First-principles data

Task: estimate the r2SCAN result for KZrSnF₇ (#53).
Answer: quadrupole coupling size (Zr) 17.0 MHz, highest NQR line (Zr) 4.83 MHz, field gradient Vzz (Sn) -20.1 ×10²¹ V/m² and field gradient's asymmetry (Sn) 0.18

Experiment gives Zr5Sn3 (P63/mcm) a formation enthalpy of -569.6 kJ/mol (direct synthesis calorimetry).
Task: estimate the r2SCAN result for Zr5Sn3 (P63/mcm).
Answer: formation energy -0.63 eV per atom

Task: estimate the r2SCAN result for TiV₄Ru₅ (#123).
Answer: interband ε2 (3 eV) 34 and interband ε2 (5 eV) 13

Task: estimate the r2SCAN+rVV10 result for ordered W₀.₅Mo₀.₅Te₀.₅SeS₀.₅ (#156).
Answer: bulk over shear modulus 1.45, longitudinal sound speed 3.54 km/s, transverse sound speed 2.13 km/s, mean sound speed 2.35 km/s, Debye temperature 253 K and minimum lattice thermal conductivity 0.57 W/(m K)

Q: What does r2SCAN+rVV10 give for La₆TeSe₂S₃ (#12)?
A: The shear modulus is 38.3 GPa, the Young's modulus is 98.5 GPa, the Poisson ratio is 0.29, the density is 6.10 g/cm³, the hydrostatic bulk modulus is 76.6 GPa and the universal anisotropy index is 2.5.

Task: estimate the r2SCAN result for Sc2CuAgSn2 (P3m1).
Answer: interband ε2 (3 eV) 14 and interband ε2 (5 eV) 8.8

Q: What does r2SCAN give for alpha-ZnP₂O₆?
A: The elastic constant (C11) is 143 GPa, the elastic constant (C12) is 49.3 GPa, the elastic constant (C13) is 53.9 GPa, the elastic constant (C22) is 120 GPa, the elastic constant (C23) is 58.6 GPa and the elastic constant (C33) is 214 GPa.

Q: What does r2SCAN+U give for CaFeF5 (P21/c)?
A: The electron density of states mass is 47 m_e, the effective density of conduction states at 300 K is 8.1e+21 per cm³, the distance to the next conduction band of its spin is 0.00 eV, the hole mass is 10 m_e, the hole density of states mass is 11 m_e and the effective density of valence states at 300 K is 9.6e+20 per cm³.

Task: estimate the r2SCAN+rVV10 result for Cs₂LiTmBr₆ (#225) (remark: 4f levels left out).
Answer: energy above hull 0.0 meV/atom and density 4.73 g/cm³

Q: What does r2SCAN+U give for Ba₂Mn(OH)₆ (#14)?
A: The elastic constant (C46) is 3.3 GPa.

Q: What does r2SCAN give for La3BS6 (Cmc21)?
A: The gap slope with pressure is -30.8 meV/GPa, the calculated gap slope with log volume is 1.90 eV, the calculated least direct gap slope with log volume is 1.79 eV and the hydrostatic bulk modulus is 61.7 GPa.

Q: What does r2SCAN+rVV10 give for AlPo (P63/mmc)?
A: The formation energy is -0.22 eV per atom.

Task: estimate the r2SCAN result for Sc₁₀Sn₃Te₃ (#189).
Answer: plasma frequency 1.85 eV, rms Fermi velocity 2.41 ×10⁵ m/s, resistivity times mean free path 38.9 ×10⁻¹⁶ Ω m², lowest plasma frequency 1.60 eV, highest plasma frequency 2.28 eV and resistivity times mean free path along best axis 27.5 ×10⁻¹⁶ Ω m²

Q: What does r2SCAN give for AuInGeS3 (Cmcm)?
A: The electron mass (along a) is 0.21 m_e, the electron mass (along b) is 0.32 m_e and the electron mass (along c) is 0.56 m_e.

Q: What does r2SCAN+rVV10 shifted to the HSE06 gap give for NaPuSnCl₆ (#163)?
A: The refractive index at long wavelengths is 1.81, the electronic permittivity is 3.28, the refractive index at 589 nm is 1.85, the birefringence at long wavelengths is 0.026, the birefringence at 589 nm is 0.027 and the Abbe number is 30.

Task: estimate the r2SCAN result for LiHfF₅ (#15).
Answer: formation energy -3.78 eV per atom